Calculated properties

At the PET-OMAD-S+D3(BJ) (machine-learned potential) level, CuGaSSe (Pmm2) shows a V/N of 19.2 Å3/atom.
At the PET-MAD-S 1.6 (machine-learned potential) level, ZrNb5N6 (R32) (+4.5% biaxial strain in the (10-10) plane) shows a V/N of 11.7 Å3/atom.
At the LDA level, CrVO4-type ferric vanadate shows a V/N of 11.0 Å3/atom. Measurements on FeVO4 (Cmcm) find a volume of 11.86 Å³/atom (diffraction).
At the PBE level, Si3CGe2 (No. 44) shows a V/N of 17.4 Å3/atom.
At the optB88-vdW level, B2AsSb (R3m) (-1% uniaxial strain along [0001]) shows a V/N of 16.2 Å3/atom.
At the PBE level, Mn2HgTe3 (No. 119) (spins alternating (100) planes) shows a V/N of 33.5 Å3/atom.
At the SevenNet-0+D3(BJ) (machine-learned potential) level, Li8PbO6 (R-3) (+1.6% uniaxial strain along [0001]) shows a V/N of 9.1 Å3/atom. As measured, unstrained Li8PbO6 (R-3) has a volume of 9.24 Å³/atom (diffraction).
According to r²SCAN, HfZr2TiSe8 (P-4m2) has a V/N of 23.4 Å3/atom.